AcVO₃ (Pm-3m) by r2SCAN => incompressibility 193 GPa
D022 NbAl₃ (I4/mmm) by r2SCAN => incompressibility 136 GPa
Zn8TeSe7 (P-4m2) by r2SCAN => incompressibility 63 GPa
cubic EuTiO₃ by r2SCAN => incompressibility 196 GPa; vs measured: bulk modulus 180.9 GPa (cubic perovskite, powder, 300 K, high-pressure x-ray diffraction)